We ran PW91 on ordered Sc₀.₅In₀.₅N in R3̄m, No. 166 and found that its cell volume per atom is 12.2 Å³/atom.
We ran r²SCAN on WMo3N4 in P-6m2 (+3% biaxial strain in the (0001) plane) and found that its cell volume per atom is 10.5 Å³/atom.
As measured, GaN (P63mc) has a volume of 11.52 Å³/atom (diffraction). We ran PBE on wurtzite GaN in P63mc and found that its cell volume per atom is 12.2 Å³/atom.
When Ta₃W₄Ag in Pm, No. 6 (uniaxial [010] strain of +0.5%) is calculated with EAM (force field), the cell volume per atom is 17.0 Å³/atom.